Calculated properties

Compound & Space group & System & Method & Computed band-gap energy [eV] & experiment \\
\hline
Sr2MgAu & P4/mmm & - & HSE06 & 0.00 & - \\
Cu2CdSiS2Se2 & Fmm2 & (110) surface, 11.1 Å film & BEEF-vdW & 0.61 & - \\
Ta3NbV & C2/m & (100) surface, 6.6 Å film & PBEsol & 0.00 & - \\
B₃PAsSb & Cm, #8 & (010)-oriented surface, 8.5 Å film & SCAN & 0.77 & - \\
Mo₃W₄Ta₄ & C2/m, #12 & (110)-oriented surface, 8.9 Å film & r2SCAN & 0.00 & - \\
Hf₃Pd₂Si₄ & C2/m, #12 & - & HSE06 & 0.00 & - \\
14H-PbI2 & P3m1 & sheet, 4 layers & HISS & 3.22 & PbI2 (R-3m): band gap = 2.8 eV (film, 2 layers, scanning tunnelling spectroscopy) \\
ordered In₀.₅Ga₀.₅Cl₃ & - & 2D slab & GW (G₀W₀@PBEsol) & 7.00 & - \\
Co2PtCu2 & Immm & (110) surface, 8.4 Å film & HSE06 & 0.00 & - \\
Sn₄In₂PdSr₂ & I4/mmm, #139 & - & HSE06 & 0.00 & - \\
In₃CuIr₂Mg₃ & P-62m, #189 & - & HSEsol & 0.00 & - \\
In2AlN3 & P-3m1 & (10-10) surface, 13.6 Å film & HSE06 & 0.00 & - \\
AgP2F12 & P-1 & sheet, 2 layers & r2SCAN+D3(BJ) & 0.00 & - \\
Sn₂NiBa & R-3m, #166 & (11-20)-oriented surface, 8.7 Å film & r2SCAN & 0.00 & - \\
AlCu₄ & I4/m, #87 & - & HSE06 & 0.00 & - \\
Al₃CuMg₃Ge₂ & P-62m, #189 & (10-10)-oriented surface, 5.8 Å film & HSE06 & 0.00 & - \\